compound, space group, system, method, result, experiment
AgGaO2, Pna21, -, phonons at Γ and the response to a field (r²SCAN), static dielectric constant used in AMSET 10.4; effective polar phonon frequency in energy units 45 meV, -
LuNbC2, R-3m, -, "phonons alone in PBEsol, at 300 K", electron mean free path at 300 K 12.6 nm, -
BeTe, F-43m, -, "r²SCAN+rVV10, at 0 K, by one route", spontaneous polarisation 0 μC/cm2, -
AcMg2Cu, Cmcm, -, r²SCAN, G 25 GPa; modulus of elasticity in tension 62 GPa, -
GeSiO3, R-3, -, "derived from AMSET without the carriers' screening of phonons (r²SCAN's bands fitted to HSE06's, with spin-orbit coupling), and from the phonons' Boltzmann equation (r²SCAN+rVV10)", "dimensionless figure of merit at 900 K, optimized over hole concentration, with the phonon thermal conductivity scaled from 300 K 0.0125", -
LaCu2In2 (40-1) surface, C2/m, -, GGA-PBEsol, work function φ 3.86 eV, -
Ti5Te4, I4/m, -, r²SCAN+rVV10, average volume per atom 22.4 Å³/atom, volume 21.65 Å³/atom (diffraction)
AgBiTe2, R-3m, -, r²SCAN, formation enthalpy -0.18 eV per atom, -
BiGeTe3, R-3, "carriers: holes, per-atom: 0.05", r²SCAN, r2SCAN superconducting transition temperature at a doping of 0.05 holes per atom 0.0 K; r2SCAN superconducting transition temperature from anisotropic theory with 0.05 holes per atom 0.0 K; electron-phonon coupling strength calculated with r2SCAN at a hole concentration of 0.05 per atom 0.142; logarithmic average phonon frequency ω_log at 0.05 holes per atom in r2SCAN 7.1 meV, -
AgZnGaS3, Cm, -, r²SCAN, "lattice contribution to the thermal conductivity along a at 300 K (Boltzmann transport, r2SCAN functional) 2.72 W/m·K; lattice thermal cond. κ_latt ∥ b (T = 300 K, r2SCAN, Boltzmann eq.) 3.73 W/m·K; κ_ph ∥ c (300 K, BTE, r2SCAN) 2.77 W/m·K; phonon mean free path at which the normalized cumulative κ_L reaches 0.5 (BTE with r2SCAN, T = 300 K) 94.4 nm; isotope-pure κ_ph at T = 300 K, averaged over directions (BTE, r2SCAN) 3.18 W/m·K; fractional four-phonon contribution to the inverse lifetime of heat-carrying phonons at 300 K from Boltzmann transport theory at the r2SCAN level 27.3 %", -
cadmium tetraphosphide, P2_1/c, -, DD-r²SCANH with spin-orbit coupling, minimum direct energy gap less the fundamental gap with the dielectric-dependent hybrid DD-r²SCANH 0.19 eV, -
ScInN2, Pmc2_1, -, HSE06, net magnetic moment μ 0.00 Bohr magnetons per atom, -
CdZnSe2, P-4m2, -, ensemble Monte Carlo (on r²SCAN's valleys corrected by HSE06), drop in electron drift velocity from its peak to its value at twice the peak field 35 %; maximum electron drift velocity 1.85 10⁷ cm/s; applied field needed to bring electrons to 90% of their highest drift velocity 20 kV/cm; electron drift mobility in the field direction from Monte Carlo simulation 920 cm²/Vs; field E_p at the maximum of the electron velocity-field characteristic 25 kV/cm; electron ⟨E⟩ at 100 kV/cm 1.472 eV, -
Sc5OsZn4, P4/mmm, -, r²SCAN, mass density 6.21 g/cm^3; energy relative to competing phases 12 meV per atom; cohesive energy E_c 3.86 eV per atom; electronic DOS g(E_F) 0.61 per eV per atom, -
InTa3O9, P2_1/m, -, r²SCAN+rVV10, formation enthalpy -2.87 eV per atom, -
TmTaO4, P2/c, -, r²SCAN+rVV10, mass density 9.74 g/cm^3; energy relative to competing phases -74 meV per atom, -